DFT results

compound & symmetry & case & experiment & functional & remark & result \\
\hline
WHg$_{7}$As$_{7}$P$_{6}$ & R3, no. 146 & - & - & HSE06 & - & calculated band gap 0.38 eV \\
Ba$_{4}$Zn$_{5}$As$_{4}$O$_{3}$(310) surface & Pmna, no. 53 & - & - & r2SCAN & on (310), next to Ba and O & barrier to splitting gaseous H2 in r2SCAN 0.01 eV; barrier to splitting adsorbed H2 in r2SCAN 0.12 eV; transition-state energy for splitting H2 in r2SCAN 0.01 eV; energy of H2's fragments side by side in r2SCAN -0.83 eV \\
CsCe$_{12}$O$_{24}$ & P2/m, no. 10 & - & - & r2SCAN & - & volume 15.3 Å³ per atom \\
Cs$_{3}$Sc$_{8}$Zr$_{4}$O$_{8}$N$_{8}$(0001) surface & P321, no. 150 & - & - & r2SCAN & - & surface energy 0.08 J/m² \\
Sr3GeO5 & P4/ncc & - & - & r²SCAN+rVV10 & - & elongation of the equilibrium shape 1; flatness of the equilibrium shape 1.04; share of the equilibrium shape on its main form of face 37 %; mean surface energy of the equilibrium shape 1.14 J/m²; formation energy of a 5 nm particle -2.718 eV per atom; sphericity of the equilibrium shape 0.95 \\
Ruddlesden-Popper Ba$_{2}$SnO$_{4}$ & I4/mmm, no. 139 & - & - & r2SCAN & - & elongation of the equilibrium shape 1; flatness of the equilibrium shape 1.6; share of the equilibrium shape on its main form of face 46 %; mean surface energy of the equilibrium shape 0.80 J/m²; formation energy of a 5 nm particle -2.495 eV per atom; sphericity of the equilibrium shape 0.85 \\
Hf$_{5}$Ti$_{2}$Sn$_{2}$N$_{6}$(0001) surface & P$\bar{3}$m1, no. 164 & - & - & r2SCAN & - & work function 5.04 eV \\
Mg$_{9}$HgAl$_{4}$Se$_{16}$ & C2, no. 5 & - & - & G0W0 with the Wannier-Mott model (from r²SCAN) & with the binding by the Wannier-Mott model & calculated optical gap by G0W0 and the Bethe-Salpeter equation 3.34 eV \\
Be4ThO6 & I-42m & - & - & HSE06 & - & calculated least direct gap 5.76 eV; calculated band gap with spin-orbit coupling 5.55 eV \\
Cu$_{4}$SnS$_{4}$ & Pnma, no. 62 & - & density = 4.86 g/cm³ & r2SCAN & - & density 5.06 g/cm³; energy above competing phases 55 meV/atom; cohesive energy 3.74 eV/atom \\
La$_{2}$Pd$_{2}$O$_{5}$ & P4$_{2}$/m, no. 84 & - & volume = 14.05 Å³/atom (diffraction) & r2SCAN & - & volume 14.1 Å³ per atom \\
RaHgTe$_{2}$ & I4/mcm, no. 140 & - & - & an optimally tuned hybrid (PBE-based, with a spin-orbit correction) & - & calculated excess of the least direct gap over the band gap, by the optimally tuned hybrid 0.15 eV \\
Y6ZrTe8 & P-1 & (210) surface & - & RPBE & - & adsorption energy of H by RPBE -0.12 eV \\
Li$_{2}$Ba$_{2}$AsP(101) surface & Pmmn, no. 59 & - & - & r2SCAN & - & surface energy 0.55 J/m² \\
K$_{3}$Mo$_{4}$O$_{12}$ & C2/m, no. 12 & - & - & r²SCAN+U & - & volume 18.1 Å³ per atom \\
CrTe$_{3}$ & P$\bar{1}$, no. 2 & - & - & r²SCAN+D4 & - & shear modulus 16 GPa; Young's modulus 40 GPa \\
Lu$_{3}$ThV$_{4}$O$_{12}$ & Pm, no. 6 & - & - & r2SCAN & - & density 8.48 g/cm³; energy above competing phases 32 meV/atom; cohesive energy 6.86 eV/atom; states at Fermi level 0.12 per eV per atom \\
TaNbS6 & P-1 & - & - & HSE06 & - & calculated band gap 1.02 eV \\
NaInS2 & R-3m & - & - & r²SCAN+rVV10 & - & shear modulus 35 GPa; Young's modulus 86 GPa \\
WO$_{3}$ & Pmn2$_{1}$, no. 31 & - & WO3 (P21/c): formation enthalpy = -842.9 kJ/mol & r²SCAN+U & - & energy of formation -2.19 eV per atom \\
Zr2AuC & P63/mmc & - & - & r2SCAN & - & energy of formation -0.76 eV per atom \\
Cu$_{2}$Au$_{7}$ & P$\bar{3}$1m, no. 162 & - & - & r2SCAN & - & volume 16.4 Å³ per atom \\
TlCdClF2 & P4mm & - & - & r²SCAN+rVV10 & - & density 6.26 g/cm³; energy above competing phases 60 meV/atom; cohesive energy 3.27 eV/atom \\
IrPd$_{8}$Au$_{3}$Sn$_{12}$ & P2/m, no. 10 & - & - & r2SCAN & - & net moment 0.00 μB per atom \\
Ba4PoS3 & C2/m & - & - & r²SCAN+rVV10 & - & net moment 0.00 μB per atom \\
Cd2OS & I-42d & - & - & r2SCAN & - & density 5.59 g/cm³; energy above competing phases 72 meV/atom; cohesive energy 2.95 eV/atom \\
Ac$_{2}$BeO$_{4}$ & P2$_{1}$/c, no. 14 & - & - & HSE06 & - & net moment 0.00 μB per atom \\
3C-SiC & F$\bar{4}$3m, no. 216 & - & density = 3.18 g/cm³ (β, 298 K, whisker), cohesive energy = 6.34 eV per atom (β (cubic)) & r²SCAN+rVV10 & - & density 3.23 g/cm³; energy above competing phases -318 meV/atom; cohesive energy 6.59 eV/atom \\
Sr2NF & R-3m & (10-14) surface & - & DD-RSH-CAM, as a correction to r²SCAN & about 0.6 eV more on a face of like energy & ionisation energy by DD-RSH-CAM at the most stable face 3.48 eV; electron affinity by DD-RSH-CAM -0.03 eV \\
Ti$_{6}$Nb$_{2}$C$_{7}$ & P4$_{3}$32, no. 212 & - & - & r2SCAN & - & net moment 0.00 μB per atom \\
YHf2N3 & P-3m1 & - & - & r2SCAN & - & surface energy of the lowest termination of the easiest face 1.54 J/m²; work function of the lowest termination of the easiest face 1.77 eV \\
Zn2InGaAl2Sn2N8 & Pc, no. 7 & - & - & HSE06 & - & calculated band gap 2.14 eV \\